Computed values

In the lab, B3Si (Imma) shows a band gap of 2.0 eV (diffuse reflectance).
Task: estimate the DFT-HSE06 result for β-B3Si.
Answer: computed max. energy gap near E_F 2.153 eV and computed energy of the lowest unoccupied state relative to the highest occupied state 2.153 eV

Task: estimate the r2SCAN+rVV10 result for InGaPSb (space group P3m1).
Answer: computed max. energy gap near E_F 0.325 eV and computed energy of the lowest unoccupied state relative to the highest occupied state 0.325 eV

Task: estimate the PBEsol+U result for neutral Mn on the Ge site (Mn_{Ge}) in CaMnGe2O7 (space group C2) (supercell size: 33 atoms).
Answer: computed max. energy gap near E_F 0.787 eV and computed energy of the lowest unoccupied state relative to the highest occupied state 0.787 eV

Measurements on HgIn2S4 (spinel, Fd-3m) find a band gap of 2.0 eV (300 K, direct, optical).
Task: estimate the DD-r2SCANH result for HgIn2S4 (space group I41/amd).
Answer: computed max. energy gap near E_F 1.667 eV and computed energy of the lowest unoccupied state relative to the highest occupied state 1.667 eV

Task: estimate the revPBE0 result for neutral Po on the Sc site (Po_{Sc}) in ScPoBr (space group Pmmn) (supercell size: 24 atoms).
Answer: computed max. energy gap near E_F 0.879 eV, computed energy of the lowest unoccupied state relative to the highest occupied state 0.879 eV and highest spin moment of any atom 0.377 μB

Experimentally, undoped CuGeO3 (Pmma) has an optical gap of 3.5 eV (roughly, at an unstated temperature, from the absorption edge).
Task: estimate the LC-ωPBE result for a Br substitutional on O (Br_{O}) (3-fold site) in orthorhombic CuGeO3 (1-in-18 replacement) (remark: not the ground state; doubtful).
Answer: computed max. energy gap near E_F 4.721 eV

Task: estimate the DD-r2SCANH result for a Ga substitutional on Cd (Ga_{Cd}) in magnesium cadmium telluride (MgCd3Te4) (space group P-43m) (1-in-12 replacement).
Answer: computed max. energy gap near E_F 1.304 eV and highest spin moment of any atom 0.171 μB

When undoped Gd2SiO5 (monoclinic, P21/c) is measured, the band gap is 5.95 eV (single crystal).
Q: What does DFT-PBEsol give for an As substitutional on Si (As_{Si}) in Gd2SiO5 (space group P21/c) (1-in-4 replacement)?
A: The computed max. energy gap near E_F is 1.800 eV and the computed energy of the lowest unoccupied state relative to the highest occupied state is 0.616 eV.

Task: estimate the DFT (LDA) result for a Ge substitutional on Al (Ge_{Al}) (site 2 of 2) in Ga4Al2BP7 (space group R3m) (1-in-6 replacement).
Answer: computed max. energy gap near E_F 0.840 eV and computed energy of the lowest unoccupied state relative to the highest occupied state 0.000 eV

Q: What does DFT-HSE06 give for a Ge substitutional on P (Ge_{P}) (site 4 of 5) in In5GaP5As (space group P3m1) (1-in-20 replacement)?
A: The computed max. energy gap near E_F is 0.541 eV and the computed energy of the lowest unoccupied state relative to the highest occupied state is 0.000 eV.

Q: What does DFT-HSE06 give for Sb substituting for Te (site 2 of 4) in Cd5Hg3Se2Te6 (space group Pmm2) (1 in 12)?
A: The computed max. energy gap near E_F is 0.289 eV and the computed energy of the lowest unoccupied state relative to the highest occupied state is 0.000 eV.

Task: estimate the DFT (LDA) result for HfSn2GeO8 (space group Immm).
Answer: computed max. energy gap near E_F 1.443 eV and computed energy of the lowest unoccupied state relative to the highest occupied state 1.443 eV

Q: What does DFT-HSE06 give for Pb4S2SeTe (space group Pmm2)?
A: The computed max. energy gap near E_F is 0.649 eV and the computed energy of the lowest unoccupied state relative to the highest occupied state is 0.649 eV.

Q: What does DD-RSH-CAM give for the neutral Mg vacancy (V_{Mg}) (next to 3 S and 1 Se) in Mg2Cd2S3Se (space group R3m) (supercell size: 32 atoms) (remark: doubtful: the k-mesh, or the interpolation on it, may be too coarse)?
A: The computed max. energy gap near E_F is 2.013 eV, the computed energy of the lowest unoccupied state relative to the highest occupied state is 0.407 eV and the total spin magnetic moment of the cell is 2 μB.

Q: What does DFT-PBEsol give for LaTiP2O8 (space group C2)?
A: The computed max. energy gap near E_F is 3.297 eV and the computed energy of the lowest unoccupied state relative to the highest occupied state is 0.288 eV.

In experiments on undoped BeTe (F-43m), the band gap is 2.8 eV (indirect).
Q: What does r2SCAN+D3(BJ) give for As substituting for Te in BeTe (space group R-3m) (1 in 26)?
A: The computed max. energy gap near E_F is 2.123 eV and the computed energy of the lowest unoccupied state relative to the highest occupied state is 0.000 eV.